Computed values

[PET-OMat-S (machine-learned potential)] CoIr2Zn (I-4m2, tetragonal): average volume per atom = 13.3 Å³/atom
[DFT (PBEsol)] AgCo14Rh (Cm, monoclinic): average volume per atom = 11.0 Å³/atom
[PET-MAD-S 1.6 (machine-learned potential)] Pd10InHgSe2 (I4/mmm): average volume per atom = 16.6 Å³/atom
[DFT-LDA] rock-salt aluminum phosphide (Fm-3m, cubic): average volume per atom = 15.7 Å³/atom
[PET-OMat-S (machine-learned potential)] BSiGeAs (P-4): average volume per atom = 17.4 Å³/atom
[DFT (PBEsol)] Ga4Te5Se (P1): average volume per atom = 29.7 Å³/atom
[PET-OMat-S (machine-learned potential)] CuIn2PdSn4 (P2/m, monoclinic): average volume per atom = 24.9 Å³/atom
[r2SCAN meta-GGA] CrZn8 (I4/mmm, tetragonal): average volume per atom = 14.2 Å³/atom
[DFT-LDA] AgK2Sb (Cmcm, orthorhombic): average volume per atom = 30.6 Å³/atom [experimental value: AgK2Sb (C2221): volume = 33.97 Å³/atom (diffraction)]
[r2SCAN+rVV10] Br12GePb4Sn (C2/m, monoclinic): average volume per atom = 33.8 Å³/atom
[DFT (PBEsol)] Br5ClCsIrRb (Imm2, orthorhombic): average volume per atom = 30.8 Å³/atom
[r2SCAN+D3(BJ)] Bi4Cl4S3Se (Pm, monoclinic): average volume per atom = 26.4 Å³/atom
[rigid-ion Morse (force field)] thortveitite-type scandium pyrogermanate (C2/m, monoclinic): average volume per atom = 12.6 Å³/atom
[MACE-MPA-0 (machine-learned potential)] Al2Mn2NiTi2V (P-4m2, tetragonal): average volume per atom = 13.3 Å³/atom
[r2SCAN meta-GGA] Au5Cu4Ga2 (C2/m, monoclinic): average volume per atom = 15.0 Å³/atom
[r2SCAN meta-GGA] Al3GaInSb5 (Imm2, orthorhombic): average volume per atom = 30.4 Å³/atom